{"formula": "Mo3S3Se5W", "sg": "No. 156", "case": "+0.8% isotropic strain within the (0001) plane", "xc": "GFN1-xTB (tight binding)", "effective mass of electrons [m0]": 1.04}
{"formula": "BiSbSe3", "case": "isolated sheet, +1% in-plane biaxial strain", "xc": "PBEsol", "remark": "without LO-TO splitting", "ω_max(Γ) [cm-1]": 195}
{"formula": "As2NaSn2", "sg": "No. 166", "case": "+2.4% [1-100] uniaxial strain", "xc": "PET-OMAD-S (machine-learned potential)", "atomic volume [Å³ per atom]": 26, "measured": "unstrained As2NaSn2 (R-3m): volume = 25.55 Å³/atom (diffraction)"}
{"formula": "O2Si", "sg": "No. 141", "case": "-2.4% [100] uniaxial strain", "xc": "PBEsol", "calculated band gap Eg [eV]": 6.3, "measured": "unstrained O2Si (phase not stated): band gap = 8.8 eV"}
{"formula": "Ag2Se", "sg": "No. 63", "case": "input space group Pnma, No. 62", "xc": "WC", "remark": "doubtful: it includes the strain energy of another functional's geometry", "energy difference ΔE with respect to the Cmcm phase [meV/atom]": 0.56}
{"formula": "Cd2HgS2Se", "sg": "No. 44", "xc": "PW91", "effective mass of electrons [m0]": 0.05}
{"formula": "H2LiZn", "sg": "No. 123", "xc": "LDA", "calculated band gap Eg [eV]": 0.0}
{"formula": "GeSi7", "sg": "No. 8", "case": "initial space group Cm", "xc": "Tersoff (force field)", "atomic volume [Å³ per atom]": 20}
{"formula": "SSe3W2", "case": "isolated sheet, uniaxially strained in-plane by +1.6%, normal to a shortest lattice vector", "xc": "r²SCAN", "lattice parameter a [angstrom]": 3.272, "b-axis lattice constant [angstrom]": 5.772, "mean distance to the closest neighbouring atom [angstrom]": 2.476, "separation of the outermost nuclei along the surface normal [angstrom]": 3.364, "minimum first-shell coordination distance d_min of Se [angstrom]": 2.529, "maximum distance from Se to its first-shell neighbors [angstrom]": 2.559}
{"formula": "C3Ta2Zr", "sg": "No. 11", "case": "uniaxial ε_[001] = +1%, ε⊥ = 0", "xc": "SevenNet-0 (machine-learned potential)", "strain energy Es [meV/atom]": 1.508, "longitudinal stress in uniaxial tension (+) or compression (−) [GPa]": 4.067}
{"formula": "In4P3Sb", "sg": "No. 215", "xc": "r²SCAN", "atomic volume [Å³ per atom]": 28}
{"formula": "Cd3S2Se", "sg": "No. 157", "xc": "LDA", "hole effective mass mh* harmonically averaged over directions [m0]": 0.211}